{"formula": "tetragonal Al₄Ni₂CoFeIr₄Zr₄", "sg": "I4̄2m", "case": "+4.5% (001) biaxial strain", "xc": "DFT-PBEsol", "lattice constant a [Å]": 6.442, "unit-cell edge length c [Å]": 11.78, "theoretical density [g/cm³]": 10.01, "mean nearest-neighbour (NN) spacing [Å]": 2.708, "distance from iridium to the closest atom in its first coordination shell [Å]": 2.709, "largest Ir–ligand distance in the first coordination shell [Å]": 2.719}
{"formula": "Ga5AlAs4Sb2", "sg": "P3m1", "case": "-2.4% biaxial strain in the (0001) plane", "xc": "DFT (r2SCAN)", "lattice constant a [Å]": 4.009, "unit-cell edge length c [Å]": 20.54, "theoretical density [g/cm³]": 5.338, "mean nearest-neighbour (NN) spacing [Å]": 2.468, "distance from aluminum to the closest atom in its first coordination shell [Å]": 2.451, "largest Al–ligand distance in the first coordination shell [Å]": 2.667}
{"formula": "monoclinic Pd₇Cr₃", "sg": "C2/m", "case": "ferromagnetic configuration", "xc": "DFT (r2SCAN)", "lattice constant a [Å]": 14.07, "b-axis lattice constant [Å]": 3.967, "unit-cell edge length c [Å]": 5.492, "theoretical density [g/cm³]": 10.06, "mean nearest-neighbour (NN) spacing [Å]": 2.672, "conventional unit cell angle β [degrees]": 104.1}
{"formula": "Co3Al2B2", "sg": "Cmmm", "xc": "DFT-PBEsol", "lattice constant a [Å]": 2.905, "b-axis lattice constant [Å]": 16.80, "unit-cell edge length c [Å]": 2.740, "theoretical density [g/cm³]": 6.269, "mean nearest-neighbour (NN) spacing [Å]": 2.106}
{"formula": "tetragonal Al₃Cu₈CoTi₄", "sg": "P4/mmm", "case": "-0.8% (001) biaxial strain", "xc": "DFT-PBEsol", "lattice constant a [Å]": 2.851, "unit-cell edge length c [Å]": 25.70, "theoretical density [g/cm³]": 6.673, "mean nearest-neighbour (NN) spacing [Å]": 2.537, "distance from titanium to the closest atom in its first coordination shell [Å]": 2.624, "largest Ti–ligand distance in the first coordination shell [Å]": 3.276}
{"formula": "In2Al5GaTe4S4", "sg": "Cm", "case": "+3.6% biaxial strain in the (100) plane", "xc": "HSE06+D3", "lattice constant a [Å]": 33.47, "b-axis lattice constant [Å]": 4.011, "unit-cell edge length c [Å]": 6.945, "theoretical density [g/cm³]": 3.906, "mean nearest-neighbour (NN) spacing [Å]": 2.543, "distance from gallium to the closest atom in its first coordination shell [Å]": 2.491}
{"formula": "orthorhombic AuCa₂N", "sg": "Cmcm", "xc": "DFT (r2SCAN)", "lattice constant a [Å]": 3.539, "b-axis lattice constant [Å]": 18.16, "unit-cell edge length c [Å]": 4.924, "theoretical density [g/cm³]": 6.113, "mean nearest-neighbour (NN) spacing [Å]": 2.521, "measured": "a = 3.581, b = 18.064, c = 4.919 Å (diffraction, on the paper's own axes)"}
{"formula": "EuI3O9", "sg": "P21/c", "xc": "DFT-PBEsol", "lattice constant a [Å]": 8.738, "b-axis lattice constant [Å]": 5.785, "unit-cell edge length c [Å]": 16.46, "theoretical density [g/cm³]": 5.955, "mean nearest-neighbour (NN) spacing [Å]": 1.886, "conventional unit cell angle β [degrees]": 114.9, "measured": "EuI3O9 (phase not stated): density = 5.65 g/cm³ (calculated X-ray density)"}
{"formula": "bcc Bi", "xc": "DFT (r2SCAN)", "lattice constant a [Å]": 3.962, "theoretical density [g/cm³]": 11.16, "mean nearest-neighbour (NN) spacing [Å]": 3.432, "measured": "Bi (rhombohedral, R-3m): density = 9.8 g/cm³ (298 K)"}
{"formula": "orthorhombic CuPdTi₂Hf₂", "sg": "Cmmm", "case": "-1.2% (001) biaxial strain", "xc": "DFT (r2SCAN)", "lattice constant a [Å]": 4.289, "b-axis lattice constant [Å]": 11.02, "unit-cell edge length c [Å]": 4.361, "theoretical density [g/cm³]": 10.03, "mean nearest-neighbour (NN) spacing [Å]": 2.778, "distance from copper to the closest atom in its first coordination shell [Å]": 2.763}
{"formula": "hexagonal CuCo₃CaB", "sg": "P6/mmm", "xc": "DFT-PBEsol", "lattice constant a [Å]": 4.992, "unit-cell edge length c [Å]": 6.802, "theoretical density [g/cm³]": 6.588, "mean nearest-neighbour (NN) spacing [Å]": 2.226, "distance from calcium to the closest atom in its first coordination shell [Å]": 2.857, "largest Ca–ligand distance in the first coordination shell [Å]": 3.401}
{"formula": "monoclinic Ti₂Se₃", "sg": "P2₁/m", "xc": "DFT (r2SCAN)", "lattice constant a [Å]": 6.497, "b-axis lattice constant [Å]": 3.610, "unit-cell edge length c [Å]": 9.087, "theoretical density [g/cm³]": 5.352, "mean nearest-neighbour (NN) spacing [Å]": 2.538, "conventional unit cell angle β [degrees]": 104.4}
{"formula": "triclinic C₂₀H₁₀N₄O₂", "sg": "P1̄", "case": "at a pressure of 2 GPa", "xc": "r2SCAN+D3(BJ)", "lattice constant a [Å]": 3.520, "b-axis lattice constant [Å]": 6.398, "unit-cell edge length c [Å]": 14.48, "theoretical density [g/cm³]": 1.740, "mean nearest-neighbour (NN) spacing [Å]": 1.169, "distance from hydrogen to the closest atom in its first coordination shell [Å]": 1.030}
{"formula": "cubic U₃Sb₄", "sg": "I4̄3d", "case": "+1.6% (111) biaxial strain", "xc": "DFT-PBEsol", "lattice constant a [Å]": 9.008, "theoretical density [g/cm³]": 10.92, "mean nearest-neighbour (NN) spacing [Å]": 3.062, "distance from uranium to the closest atom in its first coordination shell [Å]": 3.059, "largest U–ligand distance in the first coordination shell [Å]": 3.191, "strain along the (111) plane normal [%]": -1.413, "measured": "unstrained U3Sb4 (I-43d): a = 9.112 Å (diffraction)"}
{"formula": "monoclinic HgAg₂SiSe₃Te", "sg": "Cm", "case": "+1.5% (010) biaxial strain", "xc": "hybrid DFT (HSE06)", "lattice constant a [Å]": 8.629, "b-axis lattice constant [Å]": 8.251, "unit-cell edge length c [Å]": 7.531, "theoretical density [g/cm³]": 6.050, "mean nearest-neighbour (NN) spacing [Å]": 2.476, "distance from selenium to the closest atom in its first coordination shell [Å]": 2.289}
{"formula": "rhombohedral Zn₆CdSe₇", "sg": "R3m", "case": "-0.75% (0001) biaxial strain", "xc": "hybrid DFT (HSE06)", "lattice constant a [Å]": 4.039, "unit-cell edge length c [Å]": 70.44, "theoretical density [g/cm³]": 5.292, "mean nearest-neighbour (NN) spacing [Å]": 2.474, "distance from selenium to the closest atom in its first coordination shell [Å]": 2.459, "largest Se–ligand distance in the first coordination shell [Å]": 2.641}